Simulation summary

PET-OMat-S (machine-learned potential) run on beta-MoSi2 (space group P6222), +2% biaxial strain in the (0001) plane (remark: without LO-TO splitting) finished: highest Γ-point phonon frequency = 413 cm^-1; vs measured: unstrained MoSi2 (I4/mmm): highest zone-centre phonon = 440 cm⁻¹ (Raman scattering)
DFT (PBE) run on CsCl-type LaAg (remark: without LO-TO splitting) finished: highest Γ-point phonon frequency = 94 cm^-1
WC run on cubic zinc monosulfide, +1.5% shear, axes [110] and [001] (remark: without LO-TO splitting) finished: highest Γ-point phonon frequency = 291 cm^-1; vs measured: unstrained ZnS (F-43m): highest zone-centre phonon = 277.5 cm⁻¹ (16 K, Raman scattering)
PET-OMat-S (machine-learned potential) run on NiCoSi2 (space group #123), under biaxial strain of -3.6% in the (100) plane, other dimensions fixed (remark: without LO-TO splitting) finished: highest Γ-point phonon frequency = 430 cm^-1
PET-OMat-S (machine-learned potential) run on TaCuS3 (space group #38) (remark: without LO-TO splitting) finished: highest Γ-point phonon frequency = 386 cm^-1
DFT (PBEsol) run on Zr2PbSrO6 (space group #121), (001) biaxial strain, ε = -1.5% (remark: without LO-TO splitting) finished: highest Γ-point phonon frequency = 800 cm^-1
DFT (r2SCAN) run on L12 AuPd3, (110) biaxial strain, ε = -2% (remark: without LO-TO splitting) finished: highest Γ-point phonon frequency = 211 cm^-1
DFT (PBE) run on IrV3 (space group #223), fixed Ti3Ir cell (remark: without LO-TO splitting) finished: highest Γ-point phonon frequency = 253 cm^-1
PET-OMat-S (machine-learned potential) run on AlInOs2Sc4 (space group #47) (remark: without LO-TO splitting) finished: highest Γ-point phonon frequency = 308 cm^-1
PET-OMat-S (machine-learned potential) run on Fe7Si4 (space group P-6m2) (remark: without LO-TO splitting) finished: highest Γ-point phonon frequency = 423 cm^-1
DFT-LDA run on GeSi2 (space group Imma), at 1.5 GPa (remark: without LO-TO splitting) finished: highest Γ-point phonon frequency = 515 cm^-1
DFT (PBEsol) run on ZnMgO2 (space group #160) (remark: without LO-TO splitting) finished: highest Γ-point phonon frequency = 539 cm^-1
DFT (PBEsol) run on monoclinic caustic soda (remark: without LO-TO splitting) finished: highest Γ-point phonon frequency = 3673 cm^-1
DFT (PBEsol) run on Ni3Rb2S4 (space group #69), -2.25% strain applied along the [010] axis (remark: without LO-TO splitting) finished: highest Γ-point phonon frequency = 386 cm^-1
DFT (PBEsol) run on Ti4NbN5 (space group R-3m) (remark: without LO-TO splitting) finished: highest Γ-point phonon frequency = 607 cm^-1
CHGNet 0.3.0 (machine-learned potential) run on Cu3Ca2O5 (space group #71) (remark: without LO-TO splitting) finished: highest Γ-point phonon frequency = 510 cm^-1